LaPdGeP (P4/nmm) | rev-vdW-DF2 | calculated bandgap energy 0.00 eV
Mg2ZnCdS4 (I-4) | PBEsol | volume 22.2 Å3/atom
SrPbNb2O8 (C2/m) | HSE12s | calculated direct band gap 4.962 eV | modulus of rigidity (Hill average) 26.91 GPa | E_VRH 68.54 GPa | Poisson's ratio (Voigt–Reuss–Hill average) 0.273 | polycrystalline longitudinal elastic wave velocity vl 4.178 km/s | polycrystalline transverse sound velocity 2.333 km/s
Y3NiIn2Al3 (P-62m) | MACE-MPA-0 (machine-learned potential) | volume 21.8 Å3/atom
Hf2TaInC (P4/mmm) | PBEsol | heat of formation -0.39 eV/atom
SnP3 (Pmm2) | LDA | DOS within ~0.2 eV of EF 0.375 states/eV per atom
CdSnSeO6 (P312) | r2SCAN | CBM effective mass 0.27 m_e
Co6SiGe (Fm-3m) | r2SCAN | magnetic moment per atom 1.19 μB/atom
Sn2Ge3C (P3m1) | LDA (remark: doubtful: it includes the strain energy of another functional's geometry) | heat of formation 0.43 eV/atom
SnPbSi6 (P-42m) | PET-OMAD-S (machine-learned potential) | heat of formation 0.20 eV/atom
InAlP2 (P-4m2), -1.5% biaxial strain parallel to (100) | r2SCAN | minimum optical phonon frequency ω_min at the Γ point (imaginary modes negative) 62.14 cm-1 | average electronic part of the relative permittivity 8.291 | isotropically averaged refractive index n(λ → ∞) 2.880 [expt.: InAlP2 (alloy, F-43m): refractive index = 2.9251 (film, at 1735.21 nm, spectroscopic ellipsometry at 1.735 µm)]
AgCuMgSnTe4 (I-4), uniaxial strain ∥ [001]: -1% | PBEsol (remark: without LO-TO splitting) | highest optical phonon frequency at Γ 252 cm-1
Cs2AgPBr6 (Fm-3m) | HSE06 | calculated direct band gap 2.284 eV
rock-salt niobium monocarbide (Fm-3m), under +5.4% shear between [110] and [001] | PBEsol | DOS within ~0.2 eV of EF 0.362 states/eV per atom | average Fermi velocity 8.005 10⁵ m/s | strain energy 17.34 meV per atom | τ_shear 9.524 GPa
Hf8Pd (I4/mmm) | MACE-MPA-0 (machine-learned potential) | minimum optical phonon frequency ω_min at the Γ point (imaginary modes negative) 21.59 cm-1
rock-salt indium arsenide, uniaxial strain ∥ [110]: -3% | OFR2 | volume 22.3 Å3/atom [expt.: unstrained InAs (F-43m): volume = 27.79 Å³/atom (diffraction)]
YIr (P63/mmc) | HISS (remark: doubtful: it relaxed to a cell whose proportions differ from the given one's by over 8%) | volume 22.3 Å3/atom [expt.: YIr (Pm-3m): volume = 19.65 Å³/atom (diffraction)]
In4Bi3SbS12 (Pm) | HSE06 (remark: doubtful: it includes the strain energy of another functional's geometry) | energy of mixing ΔE_mix (reference states: InSbS3 and InBiS3, both in space group Pnma) 0.844 meV per atom
Ba2Sr2InGa3Al4 (I4mm), under +3% shear between [110] and [001] | PBEsol (remark: without LO-TO splitting) | highest optical phonon frequency at Γ 262 cm-1
CdS (cadmium sulphide) (R3m) | PBEsol+U | calculated bandgap energy 1.01 eV [expt.: CdS (P63mc): band gap = 2.4 eV (bulk)]
HfNb2TaC4 (Pmm2) | PET-OMat-S (machine-learned potential) | volume 11.6 Å3/atom
Hf2GaC (R-3m) | r2SCAN | basal-plane ρλ 13.05 10⁻¹⁶ Ω m² | c-axis resistivity–mean free path product 40.46 10⁻¹⁶ Ω m²
CaRuO4 (I41/a), +1% biaxial strain parallel to (001) | r²SCAN0 | magnetic moment per atom 0.00 μB/atom
SrPbCu2O2Te2 (P3m1) | r²SCAN+rVV10 | volume 22.0 Å3/atom
TaNbGe (I4mm), at the lattice parameters of TaNbSn | r2SCAN | intrinsic resistivity at 300 K 35.1 micro-ohm cm
TiV2MoO6 (R3) | r2SCAN (remark: doubtful) | heat of formation -2.60 eV/atom
K2LiSb (F-43m) | LDA | CBM effective mass 0.13 m_e
ScBiO4 (P2/c) | PET-OMat-S+D3(BJ) (machine-learned potential) | minimum optical phonon frequency ω_min at the Γ point (imaginary modes negative) 111.5 cm-1 | lattice thermal conductivity at 300 K, averaged over x, y and z 10.25 W/m·K | average lattice thermal conductivity of the isotopically pure crystal at 300 K 10.26 W/m·K
K2GaH5 (P4/mmm), at the lattice parameters of K2AlH5 | HSE06 (remark: without LO-TO splitting) | highest optical phonon frequency at Γ 1468 cm-1
Mg2Zn2SeS3 (C2) | r2SCAN | minimum optical phonon frequency ω_min at the Γ point (imaginary modes negative) 93.39 cm-1 | average electronic part of the relative permittivity 4.681 | isotropically averaged refractive index n(λ → ∞) 2.164
TiGeSi (P4/mmm), on the lattice of WGeSi | r2SCAN | DOS within ~0.2 eV of EF 0.778 states/eV per atom | isotropically averaged Drude plasma energy 5.798 eV | Drude ħω_p (ab-plane component) 6.072 eV | c-axis unscreened plasma energy 5.207 eV | (ρλ)_avg over directions 8.358 10⁻¹⁶ Ω m² | basal-plane ρλ 7.516 10⁻¹⁶ Ω m²
SrMgGa2 (R3m) | SevenNet-l3i5 (machine-learned potential) | minimum optical phonon frequency ω_min at the Γ point (imaginary modes negative) 76.01 cm-1